Q: What does a search for surface states (r²SCAN) give for CdBe4Te5 in I-4 (remark: may differ on a face or cut of like energy)?
A: The calculated part of the energy gap Eg taken up by surface states is 0.34 eV, the calculated extent of occupied surface states into the band gap is 0.00 eV and the calculated intrusion of empty surface bands into the bulk gap is 0.34 eV.

Task: estimate the DFT-r2SCAN result for Al4SnC4 in P6_3mc.
Answer: E_form 0.0 eV atom⁻¹

Q: What does band alignment in G0W0 (on r²SCAN's bands) give for the (101) surface of KBaPSe4 in Pnma?
A: The ionisation energy of the most stable surface (G₀W₀) is 5.84 eV and the EA (G0W0) is 2.95 eV.

Q: What does DFT-r2SCAN give for the (0001) surface of Cu3Sn in P6_3/mmc?
A: The workfunction is 4.7 eV.

Task: estimate the DFT-r2SCAN result for Hf3CoAl2C in Fd-3m.
Answer: calculated density 10.32 g cm⁻³, energy relative to competing phases -12 meV per atom, cohesive energy of the solid 6.21 eV atom⁻¹ and electronic DOS g(EF) 0.69 per eV per atom

Q: What does DFT-r2SCAN give for Sr3Cu2Ga3 in C2/m?
A: The volume is 25 Å³/atom.

Q: What does DFT-r2SCAN give for Li3Cd2SbO6 in C2/m?
A: The net spin moment is 0.0 μ_B/atom.

Q: What does DFT-HSE06 give for Sr3La(CN2)2F5 in Cm?
A: The calculated band gap is 5.5 eV.

Task: estimate the DFT-r2SCAN result for Y2Ru3Ge5 in Ibam.
Answer: lowest formation energy of an AB + BA antisite defect pair 2.41 eV

Task: estimate the DFT-PBEsol result for the (110) surface of NaRh4As12 in Im-3.
Answer: γ_surf 1.1 J m⁻²

Task: estimate the rev-vdW-DF2 result for InTe3 in Cmcm.
Answer: calculated density 6.68 g cm⁻³, energy relative to competing phases 34 meV per atom and electronic DOS g(EF) 0.45 per eV per atom

Task: estimate the DFT-r2SCAN result for the (001) surface of Sr2Cu9Al in Cmmm (remark: on the SrCu2 side of (001), next to Cu and Sr).
Answer: H2O dissociated-state energy with the fragments next to each other (r2SCAN meta-GGA) -1.51 eV

Q: What does DFT-r2SCAN give for NaCuHfSe3 in Pnma?
A: The volume is 22 Å³/atom.
In the lab, NaCuHfSe3 (Pnma) shows a volume of 22.00 Å³/atom (diffraction).

Task: estimate the DFT-r2SCAN result for Ti6AlC4 in Cmcm.
Answer: K0 191 GPa

Q: What does DFT-r2SCAN give for MnIr8As23 in Pm?
A: The net spin moment is 0.0 μ_B/atom.

Q: What does DFT-r2SCAN give for NaTiBO4 in I-4?
A: The E_form is -2.8 eV atom⁻¹.